How well do first-principles methods describe Be5Pt (F-43m)?

Lattice constant a. Calculations give 5.963 Å with r2SCAN, 5.971 Å with PBE and 5.941 Å with PBEsol. Experiment gives 5.971 Å (single crystal, single-crystal X-ray diffraction).